We ran DFT (r2SCAN) on ordered In0.5Ga0.5P [P-4m2, #115] and found that its calculated band gap is 1.44 eV. In the lab, In0.5Ga0.5P (alloy, F-43m) shows a band gap of 1.9 eV (298 K, direct, disordered, lattice-matched to GaAs, spectroscopic ellipsometry).
We ran DFT (PBEsol) on K2HgF4 [I4/mmm] and found that its density is 4.309 g/cm³, its mean distance to the nearest neighbour is 2.319 Å, its lattice constant a is 4.581 Å, its lattice constant c is 13.03 Å and its mean distance from the K site to its 9 nearest neighbours is 3.024 Å.
We ran DFT (PBEsol) on FeCo2Ni [P4/mmm] (+1% biaxial strain in the (100) plane, other dimensions held) and found that its net moment is 1.61 μB/atom.
When As2 B1 Ga4 Sb3 [R3m, #160] is calculated with vdW-DF-cx (remark: doubtful: it includes the strain energy of another functional's geometry), the energy of formation is -0.03 eV/atom.
We ran DFT (PBE) on C1 Ge3 Si4 [P-43m, #215] ((111)-plane biaxial strain: +3%, cell clamped out of plane) and found that its calculated band gap is 0.00 eV.
When Al1 B7 N8 [Imm2, #44] is calculated with PET-OMat-S (machine-learned potential) (remark: doubtful: it includes the strain energy of another functional's geometry), the energy of formation is -1.02 eV/atom.
We ran DFT (PBEsol) on Heusler Ru2FeSn and found that its density of states within about 0.2 eV of the Fermi level is 0.597 states/eV per atom, its mean Fermi velocity is 3.561 10⁵ m/s, its spin polarisation near the Fermi level is 56.74 % and its largest spin moment on one atom is 3.103 μB. Experimentally, it has an ordered moment of 3.16 μB (for Fe, 15 K, neutron powder diffraction).
We ran DFT (PBE) on Ca1 F4 Mg1 [P4/mmm, #123] and found that its calculated smallest direct gap is 6.238 eV.
We ran DFT (r2SCAN) on Co1 Mo2 Ru1 [P3m1, #156] and found that its density of states within about 0.2 eV of the Fermi level is 0.811 states/eV per atom, its mean Fermi velocity is 4.061 10⁵ m/s, its spin polarisation near the Fermi level is -12.89 % and its largest spin moment on one atom is 1.559 μB.
When ferroelectric LiNbO3 ((0001) in-plane biaxial strain of +1.5%) is calculated with SCAN, the calculated smallest direct gap is 3.895 eV. Measurements on unstrained LiNbO3 (R3c) find a smallest direct gap of 4.0 eV (single crystal, 298 K, direct transition).
We ran PBE+D4 on ordered In0.25Ga0.75N [P3m1, #156] (-1% uniaxial strain parallel to [0001]) and found that its energy relative to the unstrained cell is 1.202 meV/atom and its uniaxial stress, positive in tension is -2.988 GPa.
We ran PBE+D3(BJ) on hcp Cu [P63/mmc, #194] ((0001)-plane biaxial strain: +1.6%, cell clamped out of plane) (remark: doubtful) and found that its mean in-plane stress, positive in tension is 6.421 GPa.
When F3 N3 Sc4 [C2, #5] is calculated with DFT (r2SCAN), the calculated smallest direct gap is 2.548 eV.
We ran PBE0 on cubic InP [F-43m, #216] and found that its calculated smallest direct gap is 1.906 eV. When it is measured, the band gap is 1.42 eV.
When MgSnSeTe [P-6m2] (at 1 GPa) is calculated with DFT-LDA, the volume is 33.7 Å³/atom.
We ran DFT-LDA on Ba1 O4 Sn3 [Cm, #8] (remark: doubtful) and found that its hole mass (harmonic mean over directions) is 1.261 m_e.
We ran DFT (PBEsol) on SrTiGeO5 [P21/c] (-1.2% biaxial strain in the (001) plane) and found that its calculated smallest direct gap is 3.106 eV.
When K2 S6 Sb2 Ti1 [P-3, #147] is calculated with DFT (PBE) (remark: doubtful: it includes the strain energy of another functional's geometry), the energy of formation is -0.88 eV/atom.
We ran DFT (PBE) on C1 O3 Tl2 [P63/mcm, #193] and found that its calculated smallest direct gap is 1.005 eV.
We ran HSE03 on ordered ZnS0.625Se0.375 [P3m1, #156] and found that its calculated band gap is 2.45 eV.
When Fe4Ni [Fmmm] (-1% biaxial strain in the (001) plane) is calculated with DFT (PBEsol), the lattice constant a is 2.808 Å, the lattice constant b is 3.865 Å, the lattice constant c is 19.72 Å, the density is 8.754 g/cm³, the mean distance to the nearest neighbour is 2.389 Å and the shortest distance from Ni to its first shell of neighbours is 2.389 Å.
We ran PBE+D3(BJ) on B1 Ga1 P2 [P3m1, #156] ((0001) in-plane biaxial strain of -1.6%) and found that its volume is 15.4 Å³/atom.
When Hf1 O6 Pb2 Ti1 [P4/mmm, #123] (external pressure of 2 GPa) is calculated with DFT (PBEsol), the volume is 13.0 Å³/atom.
We ran DFT (r2SCAN) on Cd3SeTe2 [P3m1] and found that its mean electron mass is 0.10 m_e.
When hexagonal Ge2Bi2Te5 [P-3m1, #164] ((0001) in-plane biaxial strain of -0.5%) is calculated with DFT-LDA, the calculated smallest direct gap is 0.373 eV.
When Ir1 Nd4 Ni6 Si6 [Im-3m, #229] is calculated with DFT (PBE), the energy of formation is -0.63 eV/atom.
When Mg1 Os2 Sc1 Y4 [R-3m, #166] is calculated with PET-OMat-S (machine-learned potential), the bulk modulus is 78 GPa.
We ran PET-OMat-S (machine-learned potential) on B1 NbC ((001) in-plane biaxial strain of +2.25%) (remark: without LO-TO splitting) and found that its top optical phonon is 510 cm-1. In experiments on unstrained NbC (Fm-3m), the zone-centre TO phonon is 17 THz (zone-centre optical mode, TO and LO not distinguished).
We ran DFT-LDA on Cd2Mn3O8 [C2/m] (-3% biaxial strain in the (010) plane) and found that its largest spin moment on one atom is 2.652 μB and its mean in-plane stress, positive in tension is -9.632 GPa.
When GaAlSb2 [C2/m] (-1% biaxial strain in the (001) plane) is calculated with PET-OMAD-S (machine-learned potential), the energy relative to the unstrained cell is 1.103 meV/atom and the mean in-plane stress, positive in tension is -0.784 GPa.
We ran DFT (PBEsol) on chalcopyrite MgGeAs2 (in the unit cell of MgSiAs2) and found that its calculated smallest direct gap is 0.921 eV.
When Mo1 Nb1 O8 Ti1 V1 [Cm, #8] is calculated with DFT (PBE) (remark: doubtful: it includes the strain energy of another functional's geometry), the energy of formation is -2.44 eV/atom.